Computed values

Formula	Space group	Theory	Remark	Result	experimental value
trigonal LiCo₂O₃	P-3m1	r2SCAN+U+rVV10	-	largest atomic moment 2.31 μB; magnetisation 0.00 T; size of the spin polarisation at Fermi level 0.0 %; lead of parallel spins over the best other order -15 meV per magnetic atom	-
Co2(OH)3Br	R-3m	r2SCAN	the magnetic order is undecided	largest atomic moment 2.61 μB; magnetisation 0.34 T; lead of parallel spins over the best other order -8 meV per magnetic atom	-
tetragonal K₂NiPdF₆	P4/mmm	r2SCAN+U	-	largest atomic moment 1.70 μB; magnetisation 0.00 T; lead of parallel spins over the best other order -205 meV per magnetic atom	-
Gd2NiGe2	C2/m	r2SCAN	the magnetic order is undecided	largest atomic moment 7.26 μB; magnetisation 0.00 T; size of the spin polarisation at Fermi level 0.0 %; lead of parallel spins over the best other order -2 meV per magnetic atom	-
monoclinic NiMn₂F₆	C2/m	r2SCAN+U	-	largest atomic moment 4.26 μB; magnetisation 0.00 T; lead of parallel spins over the best other order -16 meV per magnetic atom	-
monoclinic He₂CoFeF₆	P2/m	r2SCAN+U	-	largest atomic moment 4.06 μB; magnetisation 0.00 T; lead of parallel spins over the best other order -205 meV per magnetic atom	-
Ca3Fe2O5Cl2	I4/mmm	r2SCAN	-	largest atomic moment 3.59 μB; magnetisation 0.00 T; lead of parallel spins over the best other order -383 meV per magnetic atom	-
AgBa2O3	Immm	HSE06	-	largest atomic moment 0.26 μB; magnetisation 0.00 T	-
NaMnHO	I212121	r2SCAN	-	largest atomic moment 3.53 μB; magnetisation 0.00 T; lead of parallel spins over the best other order -224 meV per magnetic atom	-
tetragonal Li₂Mn₃O₂F₄	P-4m2	r2SCAN+U	the magnetic order is undecided	largest atomic moment 4.05 μB; magnetisation 0.45 T; lead of parallel spins over the best other order -117 meV per magnetic atom	-
CrF3	R-3	r2SCAN+U	-	largest atomic moment 2.43 μB; magnetisation 0.67 T; lead of parallel spins over the best other order 0.0 meV per magnetic atom	CrF3 (R-3c): ordered moment = 3 μB (for Cr, 4.2 K)
trigonal Ti₂Co₃Sn	P-3m1	r2SCAN	-	largest atomic moment 1.43 μB; magnetisation 0.42 T; size of the spin polarisation at Fermi level 100 %; lead of parallel spins over the best other order 46 meV per magnetic atom	-
Mn4Ni2In	P4/mmm	r2SCAN	-	largest atomic moment 3.73 μB; magnetisation 0.00 T; size of the spin polarisation at Fermi level 0.0 %; lead of parallel spins over the best other order -19 meV per magnetic atom	-
NpCo2Ge2	I4/mmm	r2SCAN	-	largest atomic moment 3.63 μB; magnetisation 0.00 T; size of the spin polarisation at Fermi level 0.0 %; lead of parallel spins over the best other order -87 meV per magnetic atom	-
double perovskite Ca₂FeIrO₆	-	r2SCAN	-	largest atomic moment 3.74 μB; size of the spin polarisation at Fermi level 0.0 %	-
tetragonal NpF₄ (neptunium tetrafluoride)	I422	r2SCAN	-	largest atomic moment 2.64 μB; magnetisation 0.51 T; lead of parallel spins over the best other order 4 meV per magnetic atom	-
tetragonal GdPd₂PtB	P4mm	r2SCAN	-	largest atomic moment 7.01 μB; magnetisation 0.00 T; size of the spin polarisation at Fermi level 0.0 %; lead of parallel spins over the best other order -4 meV per magnetic atom	-
Cs2AgCl4	Cmce	HSEsol	-	largest atomic moment 0.39 μB; magnetisation 0.00 T	-
rhombohedral Fe₃Ge₂	R-3m	PBE	-	largest atomic moment 1.77 μB; magnetisation 0.87 T; size of the spin polarisation at Fermi level 36 %; lead of parallel spins over the best other order 2 meV per magnetic atom	Fe1.5Ge (alloy, Ni2In type, P63/mmc): saturation moment per atom = 0.84 μB
orthorhombic TiSCl	Pmmn	HSE06+D3	-	largest atomic moment 0.75 μB; magnetisation 0.00 T	-
tetragonal CeAu₄Ga₂	I4/mmm	r2SCAN	the magnetic order is undecided	largest atomic moment 1.00 μB; magnetisation 0.09 T; size of the spin polarisation at Fermi level 14 %; lead of parallel spins over the best other order 0.0 meV per magnetic atom	-
rhombohedral Cr₃Te₄	R-3m	r2SCAN+rVV10	the magnetic order is undecided	largest atomic moment 3.66 μB; magnetisation 0.66 T; size of the spin polarisation at Fermi level 97 %; lead of parallel spins over the best other order 1 meV per magnetic atom	Cr3Te4 (C2/m): saturation moment per atom = 0.857 μB (approximate, printed per Cr atom); Cr3Te4 (monoclinic, C2/m): ordered moment = 2.68 μB (single crystal, for Cr, 3 K, field-dependent magnetization M(H))
orthorhombic NiMn₂O₄ (nickel manganite)	Fdd2	r2SCAN+U+rVV10	-	largest atomic moment 3.31 μB; magnetisation 0.00 T; lead of parallel spins over the best other order -61 meV per magnetic atom	NiMn2O4 (phase not stated): saturation moment per atom = 0.25 μB (4.2 K, cation distribution parameter y = 0.93)
UIr2Ge2	P4/nmm	PBE	-	largest atomic moment 1.96 μB; magnetisation 0.00 T; size of the spin polarisation at Fermi level 0.0 %; lead of parallel spins over the best other order -44 meV per magnetic atom	-